| Crystal | Space group | Theory | Remark | Result | measured |
|---|---|---|---|---|---|
| trigonal Ca2Al2Se5 | P-3m1 | r2SCAN+rVV10 | - | highest phonon frequency 474 cm-1; highest longitudinal phonon frequency at gamma 474 cm-1; mean phonon frequency 185 cm-1; Debye temperature of the mean phonon frequency 354 K; widest phonon gap 76 cm-1; zero point energy 34.3 meV/atom | - |
| tetragonal SrAuSi3 | I4mm | r2SCAN meta-GGA | - | highest phonon frequency 356 cm-1; mean phonon frequency 191 cm-1; Debye temperature of the mean phonon frequency 367 K; widest phonon gap 0 cm-1; zero point energy 35.6 meV/atom; isochoric specific heat at 298 K 0.311 J/(g K) | Debye temperature = 410 K (polycrystal, calorimetric, low-temperature specific heat) |
| cubic Pt2Sc2O7 | Fd-3m | r2SCAN meta-GGA | - | highest phonon frequency 760 cm-1; mean phonon frequency 400 cm-1; Debye temperature of the mean phonon frequency 767 K; widest phonon gap 47 cm-1; zero point energy 74.3 meV/atom; isochoric specific heat at 298 K 0.336 J/(g K) | - |
| monoclinic Ag2HgSiTe3Se | Cm | r2SCAN+rVV10 | - | highest phonon frequency 426 cm-1; highest longitudinal phonon frequency at gamma 421 cm-1; mean phonon frequency 125 cm-1; Debye temperature of the mean phonon frequency 240 K; widest phonon gap 141 cm-1; zero point energy 23.3 meV/atom | - |
| monoclinic Mn2HfTe4 | C2/m | r2SCAN+rVV10 | may be too low, without LO-TO splitting | highest phonon frequency 196 cm-1 | - |
| triclinic MgMn2(PO4)2 | P-1 | r2SCAN+U | - | highest phonon frequency 1135 cm-1; highest longitudinal phonon frequency at gamma 1135 cm-1; mean phonon frequency 465 cm-1; Debye temperature of the mean phonon frequency 893 K; widest phonon gap 271 cm-1; zero point energy 86.5 meV/atom | - |
| rhombohedral K2Mn3(HPO3)4 | R-3m | r2SCAN+U | - | highest phonon frequency 2500 cm-1; mean phonon frequency 584 cm-1; Debye temperature of the mean phonon frequency 1121 K; widest phonon gap 1303 cm-1; zero point energy 108.7 meV/atom; isochoric specific heat at 298 K 0.699 J/(g K) | - |
| β-osmium tetraphosphide | P-1 | r2SCAN meta-GGA | - | highest phonon frequency 550 cm-1; mean phonon frequency 326 cm-1; Debye temperature of the mean phonon frequency 626 K; widest phonon gap 0 cm-1; zero point energy 60.7 meV/atom; isochoric specific heat at 298 K 0.319 J/(g K) | - |
| orthorhombic zinc hydroxyfluoride | Pnma | r2SCAN meta-GGA | - | highest phonon frequency 3719 cm-1; highest longitudinal phonon frequency at gamma 3719 cm-1; mean phonon frequency 639 cm-1; Debye temperature of the mean phonon frequency 1226 K; widest phonon gap 2751 cm-1; zero point energy 118.8 meV/atom | - |
| kaolinite (Al2Si2O5(OH)4) | - | r2SCAN+rVV10 | - | highest phonon frequency 3838 cm-1; highest longitudinal phonon frequency at gamma 3838 cm-1; mean phonon frequency 787 cm-1; Debye temperature of the mean phonon frequency 1510 K; widest phonon gap 2590 cm-1; zero point energy 146.4 meV/atom | Debye temperature = 500 K (powder, calorimetric, adiabatic calorimetry) |
| tetragonal scandium oxyorthosilicate | I4_1/amd | r2SCAN meta-GGA | - | highest phonon frequency 1041 cm-1; highest longitudinal phonon frequency at gamma 1016 cm-1; mean phonon frequency 433 cm-1; Debye temperature of the mean phonon frequency 831 K; widest phonon gap 225 cm-1; zero point energy 80.6 meV/atom | - |
| Au2Ga2Se3S | C2 | r2SCAN meta-GGA | - | highest phonon frequency 344 cm-1; highest longitudinal phonon frequency at gamma 344 cm-1; mean phonon frequency 149 cm-1; Debye temperature of the mean phonon frequency 286 K; widest phonon gap 43 cm-1; zero point energy 27.8 meV/atom | - |
| Cs3Ac3ThSe8 | R-3m | r2SCAN+rVV10 | - | highest phonon frequency 186 cm-1; highest longitudinal phonon frequency at gamma 186 cm-1; mean phonon frequency 99 cm-1; Debye temperature of the mean phonon frequency 189 K; widest phonon gap 14 cm-1; zero point energy 18.3 meV/atom | - |
| monoclinic KUO3I | P2_1/m | r2SCAN meta-GGA | - | highest phonon frequency 891 cm-1; highest longitudinal phonon frequency at gamma 882 cm-1; mean phonon frequency 250 cm-1; Debye temperature of the mean phonon frequency 479 K; widest phonon gap 174 cm-1; zero point energy 46.4 meV/atom | - |
| trigonal BaFeRuO6 | P312 | r2SCAN+U | has imaginary modes; may be too low, without LO-TO splitting | highest phonon frequency 695 cm-1 | - |
| monoclinic RhSnS | P2_1/c | r2SCAN meta-GGA | may be too low, without LO-TO splitting | highest phonon frequency 392 cm-1 | - |
| monoclinic PbCuP2O7 | P2_1/c | r2SCAN meta-GGA | - | highest phonon frequency 1177 cm-1; highest longitudinal phonon frequency at gamma 1177 cm-1; mean phonon frequency 461 cm-1; Debye temperature of the mean phonon frequency 885 K; widest phonon gap 167 cm-1; zero point energy 85.8 meV/atom | - |
| ZnRh2Se4 | Fd-3m | r2SCAN meta-GGA | - | highest phonon frequency 272 cm-1; highest longitudinal phonon frequency at gamma 272 cm-1; mean phonon frequency 178 cm-1; Debye temperature of the mean phonon frequency 342 K; widest phonon gap 6 cm-1; zero point energy 33.2 meV/atom | - |
| hexagonal HoCuIn | P-62m | r2SCAN meta-GGA | - | highest phonon frequency 201 cm-1; mean phonon frequency 115 cm-1; Debye temperature of the mean phonon frequency 221 K; widest phonon gap 9 cm-1; zero point energy 21.4 meV/atom; isochoric specific heat at 298 K 0.212 J/(g K) | - |
| Cd2OSe | I-42d | r2SCAN meta-GGA | may be too low, without LO-TO splitting | highest phonon frequency 439 cm-1 | - |
| FeSi-type osmium monosilicide | - | r2SCAN meta-GGA | - | highest phonon frequency 518 cm-1; highest longitudinal phonon frequency at gamma 506 cm-1; mean phonon frequency 259 cm-1; Debye temperature of the mean phonon frequency 497 K; widest phonon gap 77 cm-1; zero point energy 48.2 meV/atom | - |
| hexagonal strontium chlorovanadate | P6_3/m | r2SCAN meta-GGA | - | highest phonon frequency 913 cm-1; highest longitudinal phonon frequency at gamma 913 cm-1; mean phonon frequency 336 cm-1; Debye temperature of the mean phonon frequency 644 K; widest phonon gap 357 cm-1; zero point energy 62.5 meV/atom | - |
| rhombohedral Mg4TeSe3 | R3m | r2SCAN+rVV10 | - | highest phonon frequency 339 cm-1; highest longitudinal phonon frequency at gamma 339 cm-1; mean phonon frequency 184 cm-1; Debye temperature of the mean phonon frequency 352 K; widest phonon gap 81 cm-1; zero point energy 34.2 meV/atom | - |
| monoclinic BaSr4O5 | C2/m | r2SCAN meta-GGA | - | highest phonon frequency 465 cm-1; highest longitudinal phonon frequency at gamma 465 cm-1; mean phonon frequency 208 cm-1; Debye temperature of the mean phonon frequency 400 K; widest phonon gap 0 cm-1; zero point energy 38.7 meV/atom | - |